DFT results

HSE06 hybrid DFT run on inverse Heusler Fe2NiSi finished: density of states within about 0.2 eV of the Fermi energy = 0.118 states/eV per atom, spin polarization around the Fermi energy = 98.51 %, maximum site-projected spin moment = 3.244 μ_B
DFT-LDA run on Ti2Ag (I4/mmm), +2% strain along the [100] axis, no transverse cell relaxation (remark: without LO-TO splitting) finished: highest phonon wavenumber at q = 0 (without LO–TO splitting) = 289 cm^-1
r2SCAN meta-GGA run on YScInN3 (P3m1), (10-10) in-plane biaxial strain of -2.25% finished: energy relative to the unstrained structure = 17.14 meV atom⁻¹, average in-plane stress (σ_xx + σ_yy)/2 (tensile > 0) = -9.551 GPa
rev-vdW-DF2 run on 3R-tungsten disulphide, -0.5% axial strain in the [11-20] direction finished: lowest zone-center optical phonon frequency (negative if imaginary) = 290.9 cm^-1, isotropic average of the lattice thermal conductivity tensor at 300 K = 120.4 W m⁻¹ K⁻¹, κ_ph(300 K) perpendicular to the c axis = 179.0 W m⁻¹ K⁻¹, lattice thermal conductivity in the c direction at 300 K = 3.136 W m⁻¹ K⁻¹, isotopically pure lattice thermal conductivity κ_pure at 300 K, averaged over x, y and z = 164.0 W m⁻¹ K⁻¹; vs experimental value: unstrained WS2 (P63/mmc): thermal conductivity = 53 W/(m K) (bilayer), thermal conductivity = 124 W/(m K) (in the basal plane, 295 K), thermal conductivity = 1.7 W/(m K) (along c, 295 K)
GGA-PBEsol run on Ti4PdPt3Ge4 (P-43m) finished: electron band mass = 0.54 m0
HSE06 hybrid DFT run on CaNiAsN (P4/nmm) finished: density of states within about 0.2 eV of the Fermi energy = 0.324 states/eV per atom, elastic tensor component C11 = 165.3 GPa, elastic tensor component C12 = 78.77 GPa, elastic tensor component C13 = 75.97 GPa, elastic tensor component C33 = 248.7 GPa, elastic tensor component C44 = 71.94 GPa
r2SCAN meta-GGA run on KHCl2 (R-3m) finished: lowest zone-center optical phonon frequency (negative if imaginary) = 84.87 cm^-1, average ε_∞ = 2.063, n_∞ (orientational average) = 1.437, birefringence (n_e − n_o) = 0.179
PET-MAD-S 1.6 (machine-learned potential) run on AlInGaBSbAs3 (Pm) finished: V/N = 23 A^3/atom
GGA-PBEsol run on HfTaAl (Ima2) (remark: without LO-TO splitting) finished: highest phonon wavenumber at q = 0 (without LO–TO splitting) = 449 cm^-1
BLYP run on SrMgPdGe2 (I-4m2) finished: formation energy from the elements = -0.6 eV atom⁻¹
MACE-MPA-0 (machine-learned potential) run on anti-CdI2-type ditantalum carbide, sheared by +3.6% between the [11-20] and [1-100] axes finished: energy relative to the unstrained structure = 8.937 meV atom⁻¹, shear stress τ = 5.768 GPa
GGA-PBEsol run on TaCo3 (Pmmn) finished: formation energy from the elements = -0.2 eV atom⁻¹
SevenNet-l3i5 (machine-learned potential) run on Hf2ZrTa3Mn6 (Cmmm) finished: Voigt–Reuss–Hill shear modulus = 22.57 GPa, E_Hill = 64.92 GPa, highest zone-center phonon frequency of the computed cell = 211.9 cm^-1, HfTaMn2–ZrTaMn2 mixing energy (P4/mmm endmembers as reference) = 0.737 meV atom⁻¹, ν (Hill average) = 0.438, isotropic aggregate V_P = 4.159 km/s
WC run on Na2AgInSe2 (P-6m2), same cell size and shape as Na2AgAuSe2 finished: density of states within about 0.2 eV of the Fermi energy = 0.276 states/eV per atom
GGA-PBEsol run on Y3AlO (Pm-3m) finished: bulk modulus K = 91 GPa
GGA-PBEsol run on RhCuAl6 (P4/mmm) finished: electron-phonon resistivity at 300 K = 17 μΩ·cm
GGA-PBEsol run on zinc fluorotitanate (ZnTiF6) (R-3) finished: lowest zone-center optical phonon frequency (negative if imaginary) = 63.26 cm^-1
DFT-LDA run on In4P2AsSb (P-42m) finished: lowest zone-center optical phonon frequency (negative if imaginary) = 47.91 cm^-1
MACE-MPA-0 (machine-learned potential) run on InGaAlSb3 (Cc) finished: Debye temperature from elastic wave velocities = 221.0 K
rVV10 run on Ge2Te2SSe (Cm) finished: density of states within about 0.4 eV of the Fermi energy = 0.408 states/eV per atom, highest zone-center phonon frequency of the computed cell = 348.1 cm^-1, Ge2S3Se–Ge2Te3Se mixing energy (Cm endmembers as reference) = 13.92 meV atom⁻¹
HISS+SOC run on In6AlAs6Sb (R3m), at 2 GPa finished: V/N = 27 A^3/atom
r2SCAN meta-GGA run on BaAuH3 (R3m) finished: V/N = 16 A^3/atom
DFT-LDA run on CuCdAlS3 (Cm) finished: V/N = 20 A^3/atom
HISS run on Hg4At3Br5 (Cm) finished: calculated E_gap = 2.6 eV